crystal & space group & case & theory & remark & result & measured \\
\hline
rubidium lead selenide (Rb$_2$PbSe$_2$) & Ibam, No. 72 & - & DFT (r2SCAN) & - & volume per atom 40 Å^3/atom & - \\
copper(I) hexafluoroantimonate & R$\bar{3}$, No. 148 & - & hybrid DFT (HSE06) & - & total magnetic moment per atom 0.0 Bohr magnetons per atom & - \\
magnesium beryllium zinc sulfide (MgBeZn$_4$S$_6$) & Cm, No. 8 & - & DFT (PBEsol) & - & volume per atom 19 Å^3/atom & - \\
Mg2HfGeO6 & R3 & R3 order with 100% unlike pairs & DFT (r2SCAN) & - & calculated band gap 5.2 eV & - \\
LiIrSn$_2$ intermetallic & Cmcm, No. 63 & - & PET-OMat-S (machine-learned potential) & doubtful: it relaxed to a cell whose proportions differ from the given one's by over 8% & Hill shear modulus 19.60 GPa; Hill Young's modulus E$_H$ 53.86 GPa; ν$_H$ 0.374; aggregate compressional wave velocity V$_P$ 3.316 km s⁻¹; transverse sound velocity v$_t$ of the polycrystalline aggregate 1.486 km s⁻¹; Debye characteristic temperature from elastic data 182.6 K & - \\
hafnium tin titanium sulfide (HfSn$_2$TiS$_8$) & C2/m, No. 12 & - & DFT (r2SCAN) & - & average Ti-site bond length (6 nearest neighbors) 2.464 Å & - \\
CaLiGa$_3$ intermetallic & I$\bar{4}$m2, No. 119 & - & PET-MAD-S 1.6 (machine-learned potential) & - & volume per atom 19 Å^3/atom & - \\
palladium indium fluoride (PdInF$_6$) & P$\bar{1}$, No. 2 & -2.4% [100] uniaxial strain & PBEsol+DMFT & - & largest screened d-shell local moment in the paramagnetic phase 0.894 μB; largest instantaneous d-electron local moment 1.153 μB & - \\
SrNi2SiGe & I4mm & - & DFT (r2SCAN) & - & heat of formation -0.5 eV per atom & - \\
Ni$_2$CuIn$_4$ intermetallic & R$\bar{3}$m, No. 166 & using the Ni$_2$AuIn$_4$ cell parameters & DFT (r2SCAN) & - & DOS near E$_F$ (about ±0.2 eV) 0.494 states/eV per atom; Hill shear modulus 22.08 GPa; Hill Young's modulus E$_H$ 59.69 GPa; elastic stiffness c11 91.90 GPa; elastic stiffness c12 58.01 GPa; elastic stiffness c13 54.08 GPa & - \\
Ti$_6$Co$_5$Ir intermetallic & Immm, No. 71 & -2% [010] uniaxial strain & DFT (r2SCAN) & - & volume per atom 14 Å^3/atom & - \\
Ca$_4$Ni$_4$Al intermetallic & C2/m, No. 12 & biaxially strained by -0.75% in the (010) plane & DFT (r2SCAN) & - & DOS near E$_F$ (about ±0.2 eV) 0.487 states/eV per atom; strain-induced change in total energy 0.744 meV per atom; mean in-plane stress (negative in compression) -0.817 GPa & - \\
Ga$_6$PAs$_5$ & C2, No. 5 & +1% [100] uniaxial strain & hybrid DFT (HSE06) & - & electron effective mass 0.07 m_0 & - \\
Ti2NbCo4Ge4 & Immm & - & DFT (PBEsol) & - & volume per atom 13 Å^3/atom & - \\
magnesium niobium sulfide (Mg$_4$Nb$_2$S$_9$) & P6$_3$/m, No. 176 & - & hybrid DFT (HSE06) & - & calculated band gap 2.4 eV & - \\
ZrMoSi & I4/mmm & - & PBEsol+DMFT & - & calculated band gap 0.0 eV & - \\
TiNi$_3$ intermetallic & Pmmn, No. 59 & - & DFT (PBEsol) & - & reflectance at 589 nm 57.59 %; n(589 nm) 4.053; k (589 nm) 3.563; n(193 nm) 0.876; k (193 nm) 1.804 & - \\
nickel bismuth phosphide (Ni$_8$Bi$_2$P) & Immm, No. 71 & - & PET-OMat-S (machine-learned potential) & - & minimum optical phonon frequency ω$_{min}$ at the Γ point (imaginary modes negative) 61.63 1/cm & - \\
ruthenium iridium oxide (RuIrO$_4$) & Pmn2$_1$, No. 31 & - & MS1 & - & heat of formation -0.9 eV per atom & - \\
ScTaPt$_4$Ga$_2$ intermetallic & P$\bar{6}$m2, No. 187 & external pressure of 6 GPa & PET-OMat-S (machine-learned potential) & - & volume per atom 17 Å^3/atom & - \\
V$_3$Cr$_5$ intermetallic & P4/mmm, No. 123 & - & rSCAN & doubtful: it includes the strain energy of another functional's geometry & heat of formation 0.1 eV per atom & - \\
V5CoSi2 & P-4m2 & - & hybrid DFT (HSE06) & - & volume per atom 12 Å^3/atom & - \\
gallium aluminum antimonide (Ga$_4$AlSb$_5$) & Cm, No. 8 & - & DFT (PBEsol) & doubtful: it relaxed to a cell whose proportions differ from the given one's by over 8% & Debye characteristic temperature from elastic data 259.5 K & - \\
sodium iron trifluoride & Cmcm, No. 63 & -2% [010] uniaxial strain & DFT (PBEsol) & - & volume per atom 11 Å^3/atom & unstrained NaFeF3 (Cmcm): volume 11.95 Å³/atom (300 K, diffraction) \\